Within DFT (PBE), marcasite-type ruthenium diantimonide in #58 (ε_biax = +1.5% in the (100) plane) (remark: doubtful: the gap is so narrow that the bands may be crossed or inverted) is found to have a calculated band gap of 0.08 eV. As measured, unstrained RuSb2 (marcasite, Pnnm) has a band gap of 0.29 eV (single crystal, electrical resistivity).